Ba₆BiB₃S₁₂ (P2₁/c) by r2SCAN-L → volume 25.8 Å³ per atom [experiment: volume 25.68 Å³/atom (293 K, diffraction)]
cubic BAs (F-43m) by DFT (PBEsol) → bulk modulus 140 GPa [experiment: bulk modulus 148 GPa (cubic)]
B1 YSb by optB86b-vdW → volume 29.1 Å³ per atom [experiment: volume 29.28 Å³/atom (diffraction)]
MnTiO₃-I by r2SCAN+rVV10 → lattice constant a 5.106 Å, lattice constant c 14.146 Å [experiment: a = 5.155, c = 14.18 Å (pyrophanite, ilmenite type, 298 K, X-ray diffraction)]
sphalerite-type CuF by MACE-MPA-0 (a learned potential that was trained on PBE), at its own relaxed structure and not DFT's → formation energy -0.78 eV per atom
CaCu5-type LaNi5 (P6/mmm) by BEEF-vdW → elastic constant C33 239 GPa, elastic constant C44 58.4 GPa, elastic constant C66 45.5 GPa [experiment: C33 230 GPa (hexagonal), C44 59.9 GPa (hexagonal)]
Ca₃ZrSi₂O₉ (P2₁/c) by PBE0 → calculated least direct gap 7.30 eV
sursassite Mn₂Al₃Si₃O₁₁(OH)₃ by r2SCAN0 → lattice constant a 8.595 Å, lattice constant b 5.716 Å, lattice constant c 9.640 Å, cell angle β 109.12 degrees
hübnerite (MnWO₄) by HSE06+D3 (remark: D3 may have made this false) → highest phonon at Γ with LO-TO splitting 920 cm⁻¹
chalcopyrite CuAlTe₂ by B3LYP → calculated least direct gap 2.29 eV [experiment: band gap 2.06 eV]
Pd₂ZrGa (Fm3̄m) by MS2 → lattice constant a 6.385 Å [experiment: a = 6.375 Å (polycrystal, powder XRD)]
rhombohedral TiF₃ by HSE06 hybrid DFT → calculated band gap 2.49 eV
spinel Fe₂GeO₄ by AM05 → volume 10.4 Å³ per atom [experiment: volume 10.63 Å³/atom (diffraction)]
orthorhombic BaI₂ (Pnma) by rev-vdW-DF2 → volume 41.4 Å³ per atom [experiment: volume 42.18 Å³/atom (diffraction)]
NaAsS₂ (P2₁/c), on the r2SCAN structure by HLE17 → calculated least direct gap 1.85 eV [experiment: band gap 2.23 eV]
LiMgVO₄ (Cmcm) by r2SCAN0 → lattice constant a 5.591 Å, lattice constant b 8.512 Å, lattice constant c 6.174 Å [experiment: a = 5.628, b = 8.612, c = 6.238 Å (293 K, diffraction, on the paper's own axes)]